Calculated properties

With r²SCAN, we obtain for Ir8Ge (I4/mmm) (+3% biaxial strain in the (110) plane) a volume of 14.7 Å³ per atom.
With r2SCAN+D3(BJ), we obtain for Kr (Im-3m, No. 229) a volume of 47.5 Å³ per atom.
Calculations on Cd2Zn2Se3Te (C2, No. 5) (+0.5% biaxial strain parallel to (001)) with PET-MAD-S 1.6 (machine-learned potential) yield a volume of 27.2 Å³ per atom.
Calculations on TiVO4 (P-421m) with MACE-MPA-0 (machine-learned potential) yield a volume of 10.5 Å³ per atom.
Calculations on InB3NP3 (Pm, No. 6) (external pressure of 3 GPa) with SOGGA yield a volume of 12.5 Å³ per atom.
Calculations on CeNi2P2 (I4/mmm, No. 139) with GGA-PBEsol yield a volume of 14.1 Å³ per atom.
Calculations on C10H9NO2 (P2_1, No. 4) (external pressure of 4 GPa) with PET-OMAD-S+D3(BJ) (machine-learned potential) yield a volume of 7.7 Å³ per atom. Experimentally, C10H9NO2 (P21) at ambient pressure has a volume of 9.85 Å³/atom (294 K, diffraction).
Calculations on BaCu2O2 (I4_1/amd, No. 141) (-3% biaxial strain parallel to (110)) with LDA yield a volume of 15.2 Å³ per atom. As measured, unstrained BaCu2O2 (I41/amd) has a volume of 16.48 Å³/atom (diffraction).
With MACE-MPA-0+D3(BJ) (machine-learned potential), we obtain for POCl3 (Pmn2_1, No. 31) (external pressure of 1.5 GPa) (remark: doubtful: it relaxed to a cell whose proportions differ from the given one's by over 8%) a volume of 24.9 Å³ per atom.
With LDA, we obtain for MgPbSSe (R3m, No. 160) a volume of 22.4 Å³ per atom.
Calculations on BaAuP (P-6m2, No. 187) (ε_[0001] = +0.5%, uniaxial) with GGA-PBEsol yield a volume of 24.9 Å³ per atom.
Calculations on ε-NbN (P6_3/mmc, No. 194) (external pressure of 6 GPa) with GGA-PBEsol yield a volume of 10.4 Å³ per atom. Experimentally, NbN (Fm-3m) at ambient pressure has a volume of 10.57 Å³/atom (diffraction).
Calculations on Sc4AgZn2Al (C2, No. 5) with GGA-PBEsol yield a volume of 18.6 Å³ per atom.
Calculations on HfCo4Ge6 (I-42m, No. 121) with MACE-MPA-0 (machine-learned potential) yield a volume of 14.8 Å³ per atom.
Calculations on Hf5S2Se6Te2 (P3m1) (+1.2% biaxial strain in the (0001) plane) with r2SCAN+D3(BJ) yield a volume of 26.0 Å³ per atom.
With MACE-MPA-0 (machine-learned potential), we obtain for ScRhSn (Pnma, No. 62) a volume of 19.7 Å³ per atom.